{"compound": "cubic Ba1 Ga3 Mn1", "space_group": "Pm3̄m, No. 221", "method": "SCAN", "maximum local moment m_max [μ_B]": 2.26, "magnetisation μ0M [T]": 0.00, "magnitude of the spin polarization at the Fermi level [%]": 0.00, "ferromagnetic stabilization energy relative to the lowest competing magnetic order [meV per magnetic atom]": -230}
{"compound": "monoclinic O5 Sc6", "space_group": "C2/m, No. 12", "method": "r²SCAN", "bulk modulus K [GPa]": 166}
{"compound": "Mn2P", "space_group": "Fm-3m", "method": "r²SCAN", "calculated band gap [eV]": 0.00, "measured": "Mn2P (P-62m): band gap 0 eV (a metal, no gap)"}
{"compound": "orthorhombic Sb5 Ti1 Y4", "space_group": "Pmmn, No. 59", "method": "r²SCAN+rVV10", "maximum local moment m_max [μ_B]": 0.48, "magnetisation μ0M [T]": 0.00, "magnitude of the spin polarization at the Fermi level [%]": 0.00, "ferromagnetic stabilization energy relative to the lowest competing magnetic order [meV per magnetic atom]": -11}
{"compound": "orthorhombic S5 Sc2", "space_group": "Immm, No. 71", "method": "r²SCAN+rVV10", "magnetic moment per atom [μB/atom]": 0.00}
{"compound": "rhombohedral La1 Nb1 S6 Sc2", "space_group": "R3, No. 146", "method": "r²SCAN+rVV10", "remark": "the magnetic order is undecided", "magnetic moment per atom [μB/atom]": 0.01}
{"compound": "rhombohedral Ge1 Se1", "space_group": "R3̄m, No. 166", "method": "r²SCAN+rVV10", "atomic volume [Å^3/atom]": 23.7, "measured": "Ge1 Se1 (Pnma): volume 22.91 Å³/atom (diffraction)"}
{"compound": "V5Se6", "space_group": "P-31m", "method": "r²SCAN+rVV10", "maximum local moment m_max [μ_B]": 2.23, "magnetisation μ0M [T]": 0.00, "ferromagnetic stabilization energy relative to the lowest competing magnetic order [meV per magnetic atom]": -93}